compound & space group & case & functional & remark & calculated bandgap [eV] & experimental value \\
\hline
Heusler MnCo2Si & - & +0.5% equibiaxial strain in (001) & HSE06 hybrid DFT & - & 0.00 & unstrained MnCo2Si (full-Heusler, Fm-3m): band gap = 0 eV (metallic, no gap) \\
YIn3O6 & R3, #146 & - & DFT (PBEsol) & - & 1.97 & - \\
Rb2CaThS4 & P2/m, #10 & - & LMBJ & - & 3.40 & - \\
Ba2CdBi2 & Cmc21, #36 & - & HSE06 hybrid DFT & - & 0.47 & - \\
ordered Hf1.5Zr0.5N & Amm2, #38 & cell parameters taken from ZrTi3N2 & HISS & - & 0.00 & - \\
InS & R3m, #160 & - & r2SCAN+D3(BJ) & - & 1.24 & InS (β, orthorhombic, Pnnm): band gap = 2.07 eV (indirect) \\
ZnP2 & I4122, #98 & cell parameters taken from CdP2 & DFT (PBEsol) & - & 0.39 & ZnP2 (P43212): band gap = 2.22 eV (roughly, an indirect gap, at 4.2 K, by optical absorption, on a single crystal) \\
ordered Zn0.75Cd0.25Te & P-43m, #215 & - & r2SCAN meta-GGA & - & 1.54 & - \\
Ba2RuAlO6 & Fm-3m, #225 & +4.5% shear deformation between [110] and [001] & PBEsol+DMFT & not the ground state & 0.81 & - \\
r-BN & R3m, #160 & - & DD-r2SCANH & - & 6.37 & optical gap = 5.95 eV (3-layer polytype, 8 K, micro-photoluminescence) \\
MoP & P-6m2 & +3.6% shear strain between [11-20] and [0001] & r2SCAN meta-GGA & - & 0.00 & unstrained MoP (P-6m2): band gap = 0 eV (a metal, no gap) \\
ordered Mg0.6Zn0.4Se0.4Te0.6 & Imm2, #44 & - & rev-vdW-DF2+U & - & 1.64 & - \\
CuInSSe & I212121, #24 & - & HSE06 hybrid DFT & - & 1.06 & CuInSSe (alloy, I-42d): band gap = 1.2 eV \\
ZnS & P42/mnm, #136 & - & DFT (PBEsol) & - & 2.24 & ZnS (sphalerite, F-43m): band gap = 3.54 eV (298 K) \\
Cs2Na2Cd2Te3Se & C2 & - & DD-RSH-CAM & - & 2.58 & - \\
TaW2Si6 & C222, #21 & - & HSE06 hybrid DFT & - & 0.00 & - \\